First-principles data

Crystal & Space group & Case & observed & Theory & Remark & Result \\
\hline
lead zirconate & Amm2 & +1.5% [001] uniaxial strain, lateral dimensions fixed & - & CHGNet 0.3.0+D3(BJ) (machine-learned potential) & - & energy relative to the unstrained cell 1.554 meV/atom; uniaxial stress, positive in tension 2.097 GPa \\
strontium zinc oxide & Cmcm & - & SrZnO2 (Pnma): volume = 13.90 Å³/atom (diffraction) & rigid-ion Morse (force field) & - & volume 13.9 Å³ per atom \\
CrBaLi$_2$O$_4$ & I$\bar{4}$2m & ↑↑↓↓ spin order & - & TPSSh & - & calculated band gap 2.69 eV \\
ScSeF & P63mc & - & - & r²SCAN & - & bulk modulus 85 GPa \\
HfCuScSe$_4$ & Imma & - & - & PBEsol0 & - & calculated band gap 1.20 eV \\
CrTa$_3$ZrN$_5$ & R3m & - & - & PBEsol & - & volume 10.3 Å³ per atom \\
AlIrCa$_2$O$_6$ & C2/m & - & - & r²SCAN & - & volume 10.9 Å³ per atom \\
Pt$_2$MoSe$_5$Te & Cm & - & - & rev-vdW-DF2 & - & volume 22.9 Å³ per atom \\
Cu2GeS2Te & Imm2 & - & - & HSE06 & - & calculated band gap 1.13 eV \\
ramsdellite-type titanium dioxide & - & under uniaxial strain of +2.4% in the [001] direction & unstrained TiO2 (anatase, I41/amd): band gap = 3.2 eV & SCAN0 & - & calculated band gap 5.20 eV \\
MnInCu$_2$Se$_4$ & I$\bar{4}$2m & - & - & MACE-MPA-0 (machine-learned potential) & without LO-TO splitting & highest zone-center phonon frequency 215 cm⁻¹ \\
magnesium aluminate & Cmcm & - & MgAl2O4 (Fd-3m): Young's modulus = 280 GPa (ceramic, 298 K, extrapolated to zero porosity), Debye temperature = 862 K (300 K, from elastic constants, derived from measured elastic moduli at T); MgAl2O4 (cubic, Fd-3m): shear modulus = 108.5 GPa; MgAl2O4 (spinel, Fd-3m): Poisson's ratio = 0.26 (ceramic, Raytran spinel), longitudinal speed of sound = 9.93 km/s (isotropic polycrystalline average), transverse speed of sound = 5.49 km/s (298 K, zero-pressure intercept of fit to high-pressure data, sideband fluorescence) & rigid-ion Morse (force field) & - & shear modulus (Hill average) 113.8 GPa; Young's modulus (Hill average) 293.6 GPa; Poisson's ratio (Hill average) 0.290; longitudinal speed of sound in a polycrystal 9.850 km/s; transverse speed of sound in a polycrystal 5.356 km/s; elastic Debye temperature 871.5 K \\
AlCoRhMn & P$\bar{4}$3m & - & - & HSE06 & - & net magnetic moment 1.29 μB per atom \\
Sr$_2$GeS$_3$ & C2/c & - & - & BLYP & - & volume 27.8 Å³ per atom \\
Mg3ZnSeTe3 & P3m1 & - & - & r²SCAN & - & median energy of the optical transitions 5.554 eV \\
LaAg5Se4 & C2/m & +1.6% biaxial strain in the (100) plane & - & MACE-MPA-0 (machine-learned potential) & - & volume 25.4 Å³ per atom \\
Cu$_2$Mg$_2$CsAs$_3$ & Pmmm & - & - & SevenNet-l3i5 (machine-learned potential) & - & bulk modulus 31 GPa \\
Mo$_2$W$_2$SeTe$_7$ & P3m1 & under uniaxial strain of +2% in the [1$\bar{1}$00] direction & - & r²SCAN+rVV10 & - & volume 25.4 Å³ per atom \\
CrRbSe$_2$O$_8$ & P$\bar{3}$ & - & - & PBEsol & - & formation energy -1.21 eV per atom \\
NiCuSn8 & C222 & - & - & PBEsol & - & formation energy -0.10 eV per atom \\
Sr$_2$Ca$_2$Mg$_2$P$_2$BiSb & Cm & - & - & PBEsol & - & hole mass (harmonic mean over directions) 0.352 m_e \\
Hf$_2$Sr$_3$Se$_7$ & I4/mmm & - & - & HSE06 & - & formation energy -1.74 eV per atom \\
coesite (silica) & - & - & volume = 11.45 Å³/atom (diffraction) & PBEsol & - & volume 11.6 Å³ per atom \\
PtN$_2$O$_2$ & R$\bar{3}$m & under uniaxial strain of -2.4% in the [1$\bar{1}$00] direction & - & r²SCAN+D3(BJ) & - & median energy of the optical transitions 5.622 eV; energy relative to the unstrained cell 5.075 meV/atom; uniaxial stress, positive in tension -4.518 GPa \\
AlRuCrHf & F$\bar{4}$3m & ↑↑↓↓ spin order & - & PBEsol & - & net magnetic moment 0.00 μB per atom \\
C$_{18}$H$_{16}$N$_2$S$_4$ & P$\bar{1}$ & - & - & r²SCAN & doubtful & hole mass (harmonic mean over directions) 5.107 m_e \\
InAlGa₄N₆ & Cmmm & under uniaxial strain of +1.6% in the [001] direction & - & rev-vdW-DF2 & - & energy relative to the unstrained cell 1.748 meV/atom; uniaxial stress, positive in tension 3.253 GPa \\
K$_5$RbP$_2$ & P3m1 & - & - & PBEsol & - & volume 34.7 Å³ per atom \\
In$_6$BaSi$_2$ & P4/mmm & - & - & optPBE-vdW & - & formation energy -0.08 eV per atom \\
PtReSe$_2$Te$_2$ & P$\bar{3}$m1 & - & - & r²SCAN & - & density of states within about 0.2 eV of the Fermi level 0.388 states/eV per atom; spin polarisation near the Fermi level 19.11 %; largest spin moment on one atom 1.460 μB \\
Co$_5$Rh$_4$ & I4/mmm & - & - & SOGGA & - & volume 11.8 Å³ per atom \\
KCu4S3 & P4/mmm & -2% biaxial strain in the (001) plane & - & MACE-MPA-0 (machine-learned potential) & - & volume 17.5 Å³ per atom \\